DFT results

When Au$_2$InAlS$_2$Se$_2$ (space group P1) is calculated with DFT (PBEsol) (remark: without LO-TO splitting), the top optical phonon is 409 cm-1.
When Nb$_2$Mn$_3$Ge (space group R$\bar{3}$m) is calculated with MACE-MPA-0 (machine-learned potential), the bulk modulus is 170 GPa.
When Ti$_4$SiGe$_3$Te$_4$ (space group I$\bar{4}$2m) is calculated with vdW-DF3-opt2 (remark: doubtful: it relaxed to a cell whose proportions differ from the given one's by over 8%), the energy of mixing from TiGeTe and TiSiTe in the P4/nmm structure is 3.230 meV/atom.
We ran HSE06 hybrid DFT on Heusler FeCo$_2$Ga (+1.6% biaxial strain in the (001) plane) and found that its computed band gap is 0.00 eV. Experiment gives unstrained FeCo2Ga (Fm-3m) a band gap of 0 eV (metallic, no gap).
We ran PET-MAD-S 1.6 (machine-learned potential) on A15 V3Ga (space group Pm-3n) (+1.5% biaxial strain in the (001) plane) and found that its lowest optical phonon at the zone centre (negative if imaginary) is 96.88 cm⁻¹.
We ran DFT (PBEsol) on CdZn$_2$STe$_2$ (space group I$\bar{4}$m2) (+1.5% uniaxial strain along [001]) and found that its energy relative to the unstrained cell is 0.699 meV/atom and its uniaxial stress, positive in tension is 0.572 GPa.
We ran PET-OMat-S (machine-learned potential) on Sc$_2$Zr$_2$BiSb (space group I4mm) (remark: without LO-TO splitting) and found that its top optical phonon is 220 cm-1.
When ordered ZnS$_{0.4}$Se$_{0.6}$ (space group Imm2) is calculated with PET-MAD-S 1.6 (machine-learned potential), the energy of formation is -0.93 eV/atom.